WC-type niobium mononitride by r2SCAN+rVV10 -> shear modulus 229 GPa, Young's modulus 561 GPa; vs measured: NbN (hexagonal epsilon, P63/mmc): Young's modulus 510 GPa (ceramic, 300 K, ultrasonic measurements); NbN (hexagonal epsilon-NbN, P63/mmc): shear modulus 200.5 GPa (ceramic, 300 K, ultrasonic interferometry)
V4O9 [Pnma, orthorhombic] by r2SCAN+U -> shear modulus 46 GPa, Young's modulus 123 GPa
MgMnAlO4 [Imma, orthorhombic] by r2SCAN -> shear modulus 75 GPa, Young's modulus 198 GPa
iridium trioxide [R-3c, rhombohedral] by r2SCAN -> shear modulus 102 GPa, Young's modulus 244 GPa
In2Ga4O9 [C2/m, monoclinic] by PBEsol -> shear modulus 61 GPa, Young's modulus 161 GPa
AlSiSe3 [P-31m, trigonal] by r2SCAN+rVV10 -> shear modulus 21 GPa, Young's modulus 54 GPa
Ag2NiAlF7 [Imma] by r2SCAN+U -> shear modulus 30 GPa, Young's modulus 81 GPa
Mg7SnMo16O32 [I-42m, tetragonal] by r2SCAN+U -> shear modulus 40 GPa, Young's modulus 110 GPa
Co2Ge3 [C2/c, monoclinic] by r2SCAN -> shear modulus 66 GPa, Young's modulus 169 GPa
Pd6Pt3Cu [P21/m] by r2SCAN -> shear modulus 57 GPa, Young's modulus 157 GPa
InSn2Te3 [P-3m1, trigonal] by r2SCAN+rVV10 -> shear modulus 21 GPa, Young's modulus 55 GPa
Na3Mg2SbS6 [C2/m, monoclinic] by r2SCAN -> shear modulus 34 GPa, Young's modulus 83 GPa
PaSc3Ru3 [R3m] by r2SCAN -> shear modulus 51 GPa, Young's modulus 136 GPa
CuHg2GaSe4 [I-4, tetragonal] by r2SCAN -> shear modulus 21 GPa, Young's modulus 56 GPa
K2Mn3F8 [C2/m, monoclinic] by r2SCAN+U -> shear modulus 14 GPa, Young's modulus 37 GPa
Y4TaN5 [I4] by r2SCAN+rVV10 -> shear modulus 133 GPa, Young's modulus 317 GPa
TiPd3In [C2/c] by r2SCAN -> shear modulus 49 GPa, Young's modulus 133 GPa
CuIn2AsS2 [I-4m2, tetragonal] by r2SCAN+rVV10 -> shear modulus 26 GPa, Young's modulus 69 GPa
NbNi9Sn2 [P4/mmm, tetragonal] by r2SCAN -> shear modulus 90 GPa, Young's modulus 235 GPa
Ba2CaBi2 [Cmc21, orthorhombic] by r2SCAN+rVV10 -> shear modulus 13 GPa, Young's modulus 34 GPa
Zr6Cr7 [R-3m] by PBEsol -> shear modulus 36 GPa, Young's modulus 101 GPa
Sc2RuCu [P4/mmm] by r2SCAN+rVV10 -> shear modulus 53 GPa, Young's modulus 138 GPa
NaInSi2O6 [C2/c, monoclinic] by r2SCAN -> shear modulus 57 GPa, Young's modulus 145 GPa
Ba2HgO3 [R-3m, rhombohedral] by r2SCAN -> shear modulus 11 GPa, Young's modulus 32 GPa
YNiBC [P4/nmm, tetragonal] by r2SCAN -> shear modulus 94 GPa, Young's modulus 239 GPa
Ni6SiB2 [Immm, orthorhombic] by r2SCAN -> shear modulus 88 GPa, Young's modulus 235 GPa
Sr3InCrO6 [R-3c, rhombohedral] by r2SCAN -> shear modulus 69 GPa, Young's modulus 174 GPa
ScTiNi2Sn2 [R3m, rhombohedral] by r2SCAN+rVV10 -> shear modulus 58 GPa, Young's modulus 151 GPa
MnCo2Al8 [Cmmm, orthorhombic] by r2SCAN -> shear modulus 56 GPa, Young's modulus 141 GPa
Zr3AlC2 MAX phase [P63/mmc] by r2SCAN -> shear modulus 113 GPa, Young's modulus 271 GPa
Fe5Ni7 [P4/mmm] by r2SCAN+rVV10 -> shear modulus 98 GPa, Young's modulus 255 GPa
BaNbS3 [P63/mmc] by r2SCAN+rVV10 -> shear modulus 16 GPa, Young's modulus 45 GPa